Calculated properties

At the r2SCAN+D3(BJ) level, BiTaO4 [Cm] shows a volume of 15.1 Å³ per atom. As measured, BiTaO4 (Pnna) has a volume of 13.72 Å³/atom (diffraction).
At the PET-OMat-S (machine-learned potential) level, HfMoSn [I4mm] shows a bulk modulus of 143 GPa.
At the r2SCAN level, Ca2Hf3O8 [C2/m] shows a static dielectric constant of 14.5.
At the LDA level, YSb [P6_3/mmc] (remark: doubtful: it includes the strain energy of another functional's geometry) shows a formation energy of -1.10 eV per atom. In the lab, YSb (NaCl type, Fm-3m) shows a formation enthalpy of -50 kcal/mol.
At the HSE06 level, LiBiF4 [I4_1/amd] shows a lowest optical phonon at the zone centre (negative if imaginary) of -161.0 cm⁻¹.
According to r2SCAN, Ba2SrO3 [Immm] (ε_[010] = -1.5%, uniaxial) has a lowest optical phonon at the zone centre (negative if imaginary) of 71.55 cm⁻¹, a mean electronic relative permittivity of 3.801 and a long-wavelength refractive index (mean over directions) of 1.950.
According to HSEsol, ordered TaTiGe0.5Si0.5 [P4mm] (using the Ta2V2GeSi cell parameters) has a computed band gap of 0.00 eV.
According to PBEsol+D3(BJ), SrLiAs [P6_3/mmc] has an electron effective mass of 0.39 electron masses.
At the SCAN level, KMg2BO3Cl2 [R32] shows a computed band gap of 5.29 eV.
At the HSE06 level, Co3Al [Fm-3m] shows a density of states within about 0.2 eV of the Fermi level of 0.452 states/eV per atom, a spin polarisation near the Fermi level of -48.39 % and a largest spin moment on one atom of 2.275 μB.
At the HSE06 level, BaZrN2 [I-42d] (remark: doubtful: it includes the strain energy of another functional's geometry) shows a formation energy of -1.35 eV per atom.
According to DD-r2SCANH, Cd2HgZn2Te5 [R3m] has a computed smallest direct gap of 1.268 eV.